Simulation summary

Crystal	Space group	System	Method	Remark	Result	experimental value
PdLa2As2	P6_3/mmc	neutral interstitial La (La_i), 30-atom simulation cell, with respect to the elemental phases	r²SCAN	-	E_f 2.13 eV	-
InAgAu	I4mm	(110) surface, d_slab = 10.1 Å	r²SCAN	-	surface energy 0.48 J m-2	-
NbP2	C2/m	(010) surface, d_slab = 8.1 Å	r²SCAN	doubtful	WF 4.53 eV	-
Mn2CdBr6	-	Se-for-Br substitution (Se_Br) in a sheet, substituted fraction x = 1/24	GGA-PBEsol	-	M_tot per cell 39 Bohr magnetons; highest spin magnetic moment among all atomic sites 4.474 Bohr magnetons	-
In4Ga3N7	R3m	neutral N vacancy (site 5 of 7), 42-atom cell	vdW-DF2	doubtful: the moment doesn't fit the electron count, so bands are partly filled on this k-mesh	M_tot per cell 0.727 Bohr magnetons; highest spin magnetic moment among all atomic sites 0.058 Bohr magnetons	-
W5Ag2	C2/m	(110) surface, 13.1 Å film	GGA-PBEsol	-	DOS within ~0.2 eV of EF 0.643 states/eV per atom	-
YZr5Ti6Ir6	P-1	close pair	r²SCAN+D3(BJ)	doubtful: it includes the strain energy of another functional's geometry	pair binding energy (negative = bound) -0.080 eV	-
InCu2	Cmcm	(001) surface, d_slab = 8.5 Å	r²SCAN	-	surface energy 1.03 J m-2	-
HgCd2Mg2Te5	Imm2	(100) surface, d_slab = 4.6 Å	HSE06	-	calculated E_gap 2.89 eV	-
TaHfVC3	I4mm	(100) surface, d_slab = 7.8 Å	HISS+SOC	-	calculated E_gap 0.00 eV	-
Al2Bi2BaO7	R32	Cd-for-Al substitution (Cd_Al), x_Cd = 25%	LMBJ	-	M_tot per cell 1 Bohr magnetons; highest spin magnetic moment among all atomic sites 0.434 Bohr magnetons	-
Y6BiO12	R-3	S substituting for O (3-fold site), 4.17% S	GGA-PBEsol	-	DOS within ~0.4 eV of EF 0.009 states/eV per atom	-
SrCu2AsSb	P4/nmm	-	HISS	-	DOS within ~0.4 eV of EF 0.267 states/eV per atom	-
L12 TaIr3	Pm-3m	Mn substituting for Ta, 1 in 8	HSE06	doubtful: it includes the strain energy of another functional's geometry	substitution energy 2.42 eV	-
BaI2O6	C2/c	(110) surface, 12.3 Å film	HLE16	-	calculated direct gap Eg,dir 4.164 eV	-
Al2Ga5N7	R3m	In-for-Ga substitution (In_Ga) (site 1 of 5), x_In = 20%	GGA-PBEsol	-	calculated largest Eg near the Fermi energy 0.984 eV; calculated HOMO-LUMO energy gap ΔEHL 0.984 eV	-
ZnAgNiLa2	P2_1/m	(010) surface, d_slab = 9.0 Å	mBEEF	-	WF 3.20 eV	-
KCNSe	Pbcm	(010) surface, d_slab = 10.0 Å	GGA-PBEsol	-	surface energy 0.18 J m-2	-
Al7NiTi4	Immm	(001) surface, d_slab = 12.0 Å	r²SCAN	-	surface energy 1.81 J m-2	-
fluorite CeO2	-	-	HSE06	-	calculated largest Eg near the Fermi energy 3.628 eV; calculated HOMO-LUMO energy gap ΔEHL 3.628 eV	band gap = 3.23 eV (fluorite, diffuse reflectance)
MnLiF4	P2_1/c	(010) surface, d_slab = 4.6 Å	HSE06	-	calculated E_gap 4.99 eV	-
ScTa5Nb3	Imm2	-	PET-OMAD-S (machine-learned potential)	-	E_f 0.07 eV/atom	-
Cd5MgS6	P3m1	-	LDA	-	calculated largest Eg near the Fermi energy 1.037 eV; calculated HOMO-LUMO energy gap ΔEHL 1.037 eV	-
PdPt6Mg	Fm-3m	neutral interstitial H (H_i), 32 atoms/cell	r²SCAN+SOC	-	DOS within ~0.4 eV of EF 0.893 states/eV per atom	-